DFT results

Task: estimate the DFT-HSE06 result for LuSF (P4/nmm).
Answer: theoretical band gap 2.35 eV

Task: estimate the DFT-r2SCAN result for MoN2Br2 (C2/m).
Answer: theoretical band gap 0.00 eV

Q: What does DFT-r2SCAN give for Sc2Be3Ga (R-3m)?
A: The theoretical band gap is 0.00 eV.

Q: What does DFT-HSE06 give for KAuTe (P63/mmc)?
A: The theoretical band gap is 0.00 eV.

Q: What does DFT-PBE give for SrIr2B2 (Fddd)?
A: The theoretical band gap is 0.00 eV.

Q: What does HSEsol give for AgGaSiS4 (I222)?
A: The theoretical band gap is 3.07 eV.

Q: What does DFT-HSE06 give for CsAu2P (R-3m)?
A: The theoretical band gap is 2.03 eV.

Q: What does r2SCAN+U give for NaFeIr2O8 (P2/c)?
A: The theoretical band gap is 0.36 eV.

Q: What does DFT-HSE06 give for LaYNb2O8 (I-4)?
A: The theoretical band gap is 5.57 eV.

Q: What does DFT-r2SCAN give for Ca6NiZnSn (Immm) (NM calculation)?
A: The theoretical band gap is 0.00 eV.

Task: estimate the r2SCAN+U result for CdFeCl4 (P-42c).
Answer: theoretical band gap 2.74 eV

In experiments on Mo2BC (Cmcm), the band gap is 0 eV (a metal, no gap).
Task: estimate the DFT-PBE result for Mo2BC (Cmcm).
Answer: theoretical band gap 0.00 eV

Task: estimate the DFT-HSE06 result for TlBa2O3F (P4/nmm).
Answer: theoretical band gap 1.17 eV

Task: estimate the evGW0 result for LiH7S4O16 (P-1).
Answer: theoretical band gap 10.41 eV

Q: What does rev-vdW-DF2 give for CuGaBr4 (P-42c)?
A: The theoretical band gap is 1.45 eV.

In the lab, NbOI2 (C2) shows an optical gap of 1.74 eV (nanostructure, 100 nm, optical absorption).
Task: estimate the DFT-HSE06 result for NbOI2 (C2).
Answer: theoretical band gap 1.58 eV